First-principles data

Formula  Space group  Functional  Total magnetic moment per atom [μB per atom]  lab value
tetragonal CeRuSiH  P4/nmm  r2SCAN  0.00  -
orthorhombic GdMnGe  Pnma  r2SCAN  0.00  -
tetragonal Ti3CrNi12  P4/mmm  r2SCAN  0.16  -
cubic CrRhGa2  Fm-3m  r2SCAN  0.83  -
Sr3La3Zn2RuO12  Cm  r2SCAN  0.00  -
monoclinic Cs3Pb2NpTe6  C2/m  r2SCAN+rVV10  0.00  -
K5AmO5  C2/m  r2SCAN  0.00  -
Co2VGe  Fm-3m  r2SCAN  0.75  -
CoFePaO6  P42nm  r2SCAN+U  0.67  -
monoclinic GdNiB5O10  P21/c  r2SCAN+U  0.29  -
ZnNiVO(PO4)2  Pnma  r2SCAN+U  0.00  -
cubic Lu2Mn2O7  Fd-3m  r2SCAN+U  0.55  saturation moment per atom = 0.4727 μB (powder, 5 K, magnetization versus field)